Simulation summary

According to PET-MAD-S 1.6 (machine-learned potential), BaZnGa$_2$Ge (space group I$\bar{4}$m2, tetragonal) (remark: without LO-TO splitting) has a maximum zone-center phonon frequency (no LO-TO splitting) of 194 1/cm.

At the PET-OMat-S (machine-learned potential) level, Pb$_2$CdBeS$_4$ (space group P3m1, trigonal) (remark: without LO-TO splitting) shows a maximum zone-center phonon frequency (no LO-TO splitting) of 508 1/cm.

At the DFT (PBEsol) level, CoNi7 (space group Fm-3m) (remark: without LO-TO splitting) shows a maximum zone-center phonon frequency (no LO-TO splitting) of 311 1/cm.

According to PET-OMat-S (machine-learned potential), TiPdNiAl (space group P$\bar{6}$m2, hexagonal) (remark: without LO-TO splitting) has a maximum zone-center phonon frequency (no LO-TO splitting) of 353 1/cm.

According to DFT-LDA, Pb$_2$FeH$_6$ (space group Fm$\bar{3}$m, cubic) (remark: without LO-TO splitting) has a maximum zone-center phonon frequency (no LO-TO splitting) of 1654 1/cm.

According to optPBE-vdW, Be$_2$Hg$_3$SSe$_4$ (space group I$\bar{4}$m2, tetragonal) (remark: without LO-TO splitting) has a maximum zone-center phonon frequency (no LO-TO splitting) of 486 1/cm.

According to SevenNet-l3i5 (machine-learned potential), TiCoGe (space group Pnma) (remark: without LO-TO splitting) has a maximum zone-center phonon frequency (no LO-TO splitting) of 298 1/cm.

At the r2SCAN meta-GGA level, Mg3HgSe4 (space group Pmm2) (remark: without LO-TO splitting) shows a maximum zone-center phonon frequency (no LO-TO splitting) of 311 1/cm.

According to DFT (PBEsol), AlB2-type TaB2 (space group P6/mmm) (+3.6% uniaxial strain along [11-20], other dimensions held) (remark: without LO-TO splitting) has a maximum zone-center phonon frequency (no LO-TO splitting) of 787 1/cm.

According to MACE-MPA-0 (machine-learned potential), LiHfRhSn (space group F$\bar{4}$3m, cubic) (remark: without LO-TO splitting) has a maximum zone-center phonon frequency (no LO-TO splitting) of 413 1/cm.

According to PET-OMat-S (machine-learned potential), TiFePd$_2$ (space group I4/mmm, tetragonal) (remark: without LO-TO splitting) has a maximum zone-center phonon frequency (no LO-TO splitting) of 222 1/cm.

According to PET-OMAD-S (machine-learned potential), CdNbPt$_2$ (space group P4/mmm, tetragonal) (remark: without LO-TO splitting) has a maximum zone-center phonon frequency (no LO-TO splitting) of 216 1/cm.

According to EAM (force field), CoPd$_4$Ni$_2$Au (space group P4mm, tetragonal) (remark: without LO-TO splitting) has a maximum zone-center phonon frequency (no LO-TO splitting) of 248 1/cm.

At the rev-vdW-DF2 level, orthorhombic SiSe2 (space group Ibam) (-1.5% biaxial strain in the (001) plane) (remark: without LO-TO splitting) shows a maximum zone-center phonon frequency (no LO-TO splitting) of 483 1/cm. In experiments on unstrained SiSe2 (bulk chain structure of edge-sharing tetrahedra, Ibam), the highest zone-centre phonon is 515 cm⁻¹ (Raman).

At the MACE-MPA-0 (machine-learned potential) level, MgHgPb$_2$As$_4$ (space group I$\bar{4}$, tetragonal) (remark: without LO-TO splitting) shows a maximum zone-center phonon frequency (no LO-TO splitting) of 284 1/cm.

At the MACE-MPA-0 (machine-learned potential) level, AgAlS$_2$O$_8$ (space group C2/m, monoclinic) (remark: without LO-TO splitting) shows a maximum zone-center phonon frequency (no LO-TO splitting) of 1191 1/cm.

According to PET-OMAD-S+D3(BJ) (machine-learned potential), Na$_2$AuCuSe$_2$ (space group C2/m, monoclinic) (remark: without LO-TO splitting) has a maximum zone-center phonon frequency (no LO-TO splitting) of 341 1/cm.

At the DFT (PBEsol) level, AmBr$_3$ (space group P6$_3$/m, hexagonal) (remark: without LO-TO splitting) shows a maximum zone-center phonon frequency (no LO-TO splitting) of 148 1/cm.

According to PET-OMat-S (machine-learned potential), Sc$_9$In$_2$GaN$_3$ (space group P$\bar{3}$m1, trigonal) (remark: without LO-TO splitting) has a maximum zone-center phonon frequency (no LO-TO splitting) of 483 1/cm.

At the DFT (PBEsol) level, YbAg2 (space group Fd-3m) (remark: without LO-TO splitting) shows a maximum zone-center phonon frequency (no LO-TO splitting) of 225 1/cm.

At the SevenNet-l3i5 (machine-learned potential) level, Ba$_2$SrIrS$_6$ (space group Fm$\bar{3}$m, cubic) (remark: without LO-TO splitting) shows a maximum zone-center phonon frequency (no LO-TO splitting) of 401 1/cm.

According to SevenNet-l3i5 (machine-learned potential), LaBi$_2$ (space group Cmce, orthorhombic) (remark: without LO-TO splitting) has a maximum zone-center phonon frequency (no LO-TO splitting) of 109 1/cm.

At the rVV10 level, C4H6I2N2Zn (space group Cmcm) (at 8 GPa) (remark: without LO-TO splitting) shows a maximum zone-center phonon frequency (no LO-TO splitting) of 3190 1/cm.

At the DFT (PBEsol) level, Gd$_2$Cu$_2$In (space group P4/mbm, tetragonal) (remark: without LO-TO splitting) shows a maximum zone-center phonon frequency (no LO-TO splitting) of 187 1/cm.